Computed values

Compound; Symmetry; Functional; Volume [A^3/atom]; measured
C15 ZrMo₂; -; DFT-r2SCAN; 18.3; volume = 18.15 Å³/atom (diffraction)
double perovskite Ba₂MnMoO₆; -; r2SCAN+U; 13.8; volume = 13.69 Å³/atom (diffraction)
Y₂CuAl₃; P6₃/mmc; DFT-r2SCAN; 19.2; -
LaNbO4; P2/c; r2SCAN+rVV10; 13.7; LaNbO4 (C2/c): volume = 13.95 Å³/atom (diffraction)
KYZrO₄; P-42₁m; DFT-PBEsol; 14.9; -
Zr4Ge4Si; Pmmn; DFT-r2SCAN; 18.4; -
Sr4NiFe3O12; Im-3m; DFT-r2SCAN; 11.1; -
Rb₄Sr₂Ta₃NbO₁₄; Amm2; DFT-r2SCAN; 15.1; -